titanium chromium silicide Ti3Cr2Si3 (No. 193)
functional: r2SCAN + spin-orbit coupling
anisotropy constant K: 0.062 MJ/m³
MCA energy: 0.021 meV per magnetic atom

CdC6O4Cl2·3H2O (No. 15)
functional: r2SCAN + spin-orbit coupling
remark: The undoped crystal's own electrons and holes change the coefficient by 10 μV/K or more up to 10¹⁸ per cm³ at 900 K, and the second set's often at heavier doping and lower temperature too. Those values hang on the gap, and on giving electrons and holes the same relaxation time. r2SCAN usually makes a gap too narrow. HSE06 gives these bands a gap of 2.11 eV; The holes are so heavy that they may hop rather than move in bands, which the calculation assumes
zero-doping Seebeck coefficient at 600 K in the third most conductive principal direction: 1039 μV/K

Cu2MgSiS4 (No. 31), based on the r2SCAN crystal structure
functional: G₀W₀@r2SCAN
calculated lowest direct bandgap: 3.22 eV
measured: band gap 3.2 eV (powder, UV/Vis/NIR diffuse reflectance)

CaIr2Ga5 (Immm)
functional: r2SCAN
unsigned quadrupole coupling constant (QCC) of Ir: 345 MHz
position of the highest-frequency peak in the iridium NQR spectrum: 191 MHz

CaMg2OsH8 (P-3m1)
functional: r2SCAN
Os-site Vzz: 1.15 ×10²¹ V/m²
electric field gradient asymmetry η at the osmium nucleus: 0.00
unsigned quadrupole coupling constant (QCC) of Os: 23.9 MHz
position of the highest-frequency peak in the osmium NQR spectrum: 12.0 MHz

Ta-V-Pd compound TaVPd6 (No. 123)
functional: r2SCAN
mean Ta Bader volume: 12.8 Å³
mean V Bader volume: 10.7 Å³
mean Pd Bader volume: 16.1 Å³

lanthanum indium nitride La6In2N (No. 225)
functional: r2SCAN
total magnetic moment per atom: 0.00 Bohr magnetons per atom

calcium iridium germanide CaIr3Ge7 (No. 167)
functional: r2SCAN
Ir-site Vzz: 6.76 ×10²¹ V/m²
electric field gradient asymmetry η at the iridium nucleus: 0.65

SmNiZn (P-62m)
functional: r2SCAN
distance to the convex hull: 1 meV atom⁻¹

Mn-Ni-Al compound Mn2Ni9Al (No. 123)
functional: r2SCAN + spin-orbit coupling
m_orb(Mn) for M ∥ c: 0.012 μB
m_orb(Mn) for M ∥ a: 0.012 μB

Sr3SeO6 (P21/c), holes
functional: HSE06 + spin-orbit coupling
remark: The holes are so heavy that they may hop rather than move in bands, which the calculation assumes
peak τ-scaled power factor σS²/τ at 300 K: 9.9 ×10¹⁰ W/(m K² s)
peak τ-scaled power factor σS²/τ at 600 K: 12 ×10¹⁰ W/(m K² s)

CaY2Zn (P4/mmm)
functional: r2SCAN
Zn-site Vzz: 1.46 ×10²¹ V/m²
electric field gradient asymmetry η at the zinc nucleus: 0.00
unsigned quadrupole coupling constant (QCC) of Zn: 4.30 MHz
position of the highest-frequency peak in the zinc NQR spectrum: 1.29 MHz

gallium aluminum oxide GaAlO3 (No. 33)
functional: r2SCAN
remark: signs depend on the cell's orientation
linear electro-optic coefficient r42: -0.18 pm/V
linear electro-optic coefficient r51: 0.06 pm/V

cesium cerium silver sulfide Cs4Ce3AgS8 (No. 166)
functional: HSE06
calculated bandgap: 1.20 eV

francium platinum antimonide Fr2PtSb (No. 38)
functional: r2SCAN+rVV10
Pt-site Vzz: -33.5 ×10²¹ V/m²
electric field gradient asymmetry η at the platinum nucleus: 0.03

Zr3AlC2 MAX phase (P63/mmc), electrons
functional: r2SCAN + spin-orbit coupling
remark: The undoped crystal's own electrons and holes change the coefficient by 10 μV/K or more up to 10²¹ per cm³ at 300 K, up to 10²¹ at 600 K and up to 10²¹ at 900 K, and the second set's often at heavier doping and lower temperature too. Those values, of which some even have their sign reversed, hang on the overlap, and on giving electrons and holes the same relaxation time. r2SCAN can close a real gap. HSE06 gives these bands no gap
Seebeck coefficient S at T = 300 K and doping concentration 1e+21 cm⁻³: 7 μV/K

TaS3 (P21/m)
functional: r2SCAN + spin-orbit coupling
remark: The undoped crystal's own electrons and holes change the coefficient by 10 μV/K or more up to 10¹⁹ per cm³ at 300 K, up to 10²⁰ at 600 K and up to 10²⁰ at 900 K, and the second set's often at heavier doping and lower temperature too. Those values, of which some even have their sign reversed, hang on the gap, and on giving electrons and holes the same relaxation time. r2SCAN usually makes a gap too narrow. HSE06 gives these bands a gap of 0.49 eV
zero-doping Seebeck coefficient at 900 K in the third most conductive principal direction: -28 μV/K

Cu-Au-In compound Cu2AuIn (No. 59)
functional: r2SCAN
unsigned quadrupole coupling constant (QCC) of Au: 24.9 MHz
position of the highest-frequency peak in the gold NQR spectrum: 13.0 MHz

niobium vanadium oxide NbVO4 (No. 14)
functional: r2SCAN + spin-orbit coupling
anisotropy constant K: 0.048 MJ/m³
MCA energy: 0.020 meV per magnetic atom

zirconium gold carbide Zr3AuC (No. 63), 197Au Mössbauer spectroscopy
functional: r2SCAN
ΔEQ(Au): 3.17 mm/s
Au-site Vzz: 28.0 ×10²¹ V/m²
electric field gradient asymmetry η at the gold nucleus: 0.64

Pd-Au-Ga compound Pd8AuGa2 (No. 71)
functional: r2SCAN
Au-site Vzz: 3.64 ×10²¹ V/m²
electric field gradient asymmetry η at the gold nucleus: 0.57
unsigned quadrupole coupling constant (QCC) of Au: 48.1 MHz
position of the highest-frequency peak in the gold NQR spectrum: 25.3 MHz

Ir-Au-Zn compound IrAu4Zn5 (No. 123)
functional: r2SCAN
Ir-site Vzz: 10.9 ×10²¹ V/m²
electric field gradient asymmetry η at the iridium nucleus: 0.00
unsigned quadrupole coupling constant (QCC) of Ir: 216 MHz
position of the highest-frequency peak in the iridium NQR spectrum: 108 MHz

orthorhombic PdSe2(001) contacted by bcc Nb(110)
functional: r2SCAN+rVV10 with HSE06 band edges
remark: this method failed a lab check: a barrier's change between two metals on one substrate
Schottky barrier to the conduction band: 0.36 eV

Sc(0001) on top of α-cristobalite-structured SiO2(111)
functional: r2SCAN+rVV10
equilibrium interface separation deq: 0.98 angstrom

TlIr2F11 (Ibam)
functional: r2SCAN
electric field gradient asymmetry η at the thallium nucleus: 0.23
Ir-site Vzz: 1.73 ×10²¹ V/m²
electric field gradient asymmetry η at the iridium nucleus: 0.43
unsigned quadrupole coupling constant (QCC) of Ir: 34.0 MHz
position of the highest-frequency peak in the iridium NQR spectrum: 17.5 MHz

BaB12H12 (No. 159), temp. 600 K
functional: r2SCAN
a-axis phonon thermal conductivity κph: 0.78 W m⁻¹ K⁻¹
lattice contribution to the b-axis thermal conductivity: 0.78 W m⁻¹ K⁻¹
κL along c: 0.91 W m⁻¹ K⁻¹

Sr-Ni-Ir-Sn compound Sr2Ni3IrSn4 (No. 115)
functional: r2SCAN
Ir-site Vzz: -2.59 ×10²¹ V/m²
electric field gradient asymmetry η at the iridium nucleus: 0.00

β-GaSe, free holes
functional: r2SCAN + spin-orbit coupling
Seebeck coefficient S at T = 600 K and doping concentration 1e+21 cm⁻³: 43 μV/K

amorphous Al0.9Mg0.1O1.45 gate dielectric on 4H-SiC
functional: r2SCAN
remark: a learned potential made the glass
dielectric film density: 3.007 g/cm^3
optical dielectric constant of the insulator: 2.719

Ba-Rh-Au-Zn compound Ba8RhAu2Zn (No. 10), 197Au Mössbauer spectroscopy
functional: r2SCAN
ΔEQ(Au): 0.46 mm/s
Au-site Vzz: 3.81 ×10²¹ V/m²
electric field gradient asymmetry η at the gold nucleus: 0.90

bismuth scandium oxide Bi3ScO6 (No. 148), Bi_i center, under the most favorable growth conditions for the defect
functional: r2SCAN with HSE06 band edges
remark: further charges may be stable
E_f(q = +2, EF = E_VBM): -0.03 eV

strontium mercury tin sulfide SrHgSnS4 (No. 40)
functional: r2SCAN+rVV10
unsigned quadrupole coupling constant (QCC) of Hg: 271 MHz
position of the highest-frequency peak in the mercury NQR spectrum: 147 MHz